{"compound": "Sc3BSn", "space_group": "Pm-3m", "system": "uniaxial strain ε = +1% along [111]", "method": "PBE", "min. optical phonon freq. at Γ (imag. as negative) [1/cm]": 118.7}
{"compound": "YScTa2O8", "space_group": "P2", "system": "biaxially strained by -0.8% in the (001) plane", "method": "HSEsol", "theoretical minimum vertical band gap [eV]": 5.790}
{"compound": "KLaHfO4", "space_group": "P4/nmm", "method": "revPBE", "remark": "doubtful", "direction-averaged hole mass m_h (harmonic mean) [m_e]": 6.223}
{"compound": "NaFeSn2O6", "space_group": "C2/c", "method": "LAK", "remark": "not the ground state", "magnetic moment [μB per atom]": 0.5}
{"compound": "ordered TaS0.5Se1.5", "space_group": "R3m", "system": "biaxially strained by +3% in the (0001) plane", "method": "SCAN", "remark": "doubtful", "electronic density of states near the Fermi level (within about 0.4 eV) [states/eV per atom]": 0.558}
{"compound": "TiTa2Si6", "space_group": "C222", "system": "uniaxial strain ε = -3% along [010]", "method": "PBEsol", "volume [Å^3/atom]": 14}
{"compound": "Li2AuSb", "space_group": "F-43m", "method": "MACE-MPA-0 (machine-learned potential)", "volume [Å^3/atom]": 18, "observed": "volume = 16.71 Å³/atom (diffraction)"}
{"compound": "CeMo2CSi2", "space_group": "P4/mmm", "system": "biaxially strained by +0.5% in the (110) plane", "method": "PBE", "theoretical band gap [eV]": 0.0, "observed": "unstrained CeMo2CSi2 (P4/mmm): band gap = 0 eV (a metal, no gap)"}
{"compound": "niobium carbide", "space_group": "P6_3/mmc", "method": "PET-MAD-S 1.6 (machine-learned potential)", "heat of formation [eV/atom]": -0.6, "observed": "NbC (fcc, Fm-3m): formation enthalpy = -140.6 kJ/mol (298 K)"}
{"compound": "WSnTe4", "space_group": "Pmn21", "method": "rev-vdW-DF2", "mass density [g cm⁻³]": 7.626, "average nearest-neighbor distance [angstrom]": 2.758, "a [angstrom]": 3.691, "lattice parameter b [angstrom]": 7.603, "c [angstrom]": 12.62, "mean first-shell distance at the Te site [angstrom]": 2.859}
{"compound": "AgAl", "space_group": "R-3m", "system": "uniaxial strain ε = +0.8% along [0001]", "method": "SevenNet-0 (machine-learned potential)", "volume [Å^3/atom]": 17}
{"compound": "Pb2AsVO6", "space_group": "P4/mmm", "method": "HSE06", "maximum atom-resolved spin moment [μ_B]": 1.143}
{"compound": "La2PtZnGe2", "space_group": "P-6m2", "method": "PBEsol", "heat of formation [eV/atom]": -0.9}
{"compound": "PtPdSi2", "space_group": "Pmn2_1", "system": "uniaxial strain ε = +3% along [010]", "method": "r2SCAN", "electronic density of states near the Fermi level (within about 0.2 eV) [states/eV per atom]": 0.233, "strain energy [meV per atom]": 7.198, "stress along the uniaxial loading direction (positive for tension) [GPa]": 4.897}
{"compound": "Hf2ZrNbO8", "space_group": "P-4m2", "system": "biaxially strained by -0.5% in the (110) plane", "method": "rev-vdW-DF2", "remark": "doubtful", "electronic density of states near the Fermi level (within about 0.4 eV) [states/eV per atom]": 0.260}
{"compound": "SnZnS2", "space_group": "P-6m2", "method": "LDA", "theoretical band gap [eV]": 1.1}
{"compound": "Sr3Sb4", "space_group": "Fdd2", "method": "r2SCAN", "volume [Å^3/atom]": 35}
{"compound": "Na2TaNbO6", "space_group": "R-3", "method": "PBE", "remark": "doubtful", "CBM effective mass [m_e]": 0.48}
{"compound": "Ba2TiSnO6", "space_group": "Pmm2", "system": "uniaxial strain ε = +1.6% along [001]", "method": "HSE06", "theoretical minimum vertical band gap [eV]": 4.043}
{"compound": "Pb2HgSn2Te5", "space_group": "P4mm", "method": "PET-MAD-S 1.6 (machine-learned potential)", "volume [Å^3/atom]": 32}
{"compound": "AgSnF6", "space_group": "P-1", "system": "biaxially strained by -3% in the (001) plane", "method": "PBEsol", "volume [Å^3/atom]": 14, "observed": "unstrained AgSnF6 (P-1): volume = 14.73 Å³/atom (diffraction)"}
{"compound": "LaAgSb2", "space_group": "P4/nmm", "system": "biaxially strained by -2.4% in the (100) plane", "method": "PET-OMAD-S (machine-learned potential)", "volume [Å^3/atom]": 25}
{"compound": "Cs2MnSnTe4", "space_group": "Fddd", "method": "PBE", "volume [Å^3/atom]": 44, "observed": "volume = 41.67 Å³/atom (diffraction)"}
{"compound": "ordered Ta0.25Nb0.75P", "space_group": "R-3m", "method": "MACE-MPA-0 (machine-learned potential)", "bulk modulus B_0 [GPa]": 155}
{"compound": "Sn3SiO8", "space_group": "P2", "method": "HSE06@PBE", "theoretical minimum vertical band gap [eV]": 3.485}
{"compound": "AgCrZrSe4", "space_group": "P2/m", "method": "PBEsol", "magnetic moment [μB per atom]": 0.4}
{"compound": "HfW3Si8", "space_group": "Cmmm", "method": "PBEsol", "volume [Å^3/atom]": 14}
{"compound": "LaLu2ScO6", "space_group": "P3m1", "method": "PBE", "a [angstrom]": 3.637, "c [angstrom]": 11.63, "mass density [g cm⁻³]": 7.848, "average nearest-neighbor distance [angstrom]": 2.228}
{"compound": "TaCoAl", "space_group": "Cmmm", "system": "at 4.5 GPa", "method": "PBEsol", "maximum first-shell bond length around aluminum [angstrom]": 2.727, "volumetric strain [%]": -2.249}
{"compound": "ordered SrZr0.5Ti0.5O3", "space_group": "P4/mcc", "method": "GLLB-SC", "remark": "doubtful", "direction-averaged hole mass m_h (harmonic mean) [m_e]": 2.421}
{"compound": "hexagonal cadmium sulfide", "method": "PET-MAD-S 1.6+D3(BJ) (machine-learned potential)", "min. optical phonon freq. at Γ (imag. as negative) [1/cm]": 37.02}
{"compound": "ordered In0.5Ga0.5P0.75As0.25", "space_group": "R3m", "method": "r2SCAN+rVV10", "theoretical minimum vertical band gap [eV]": 0.599}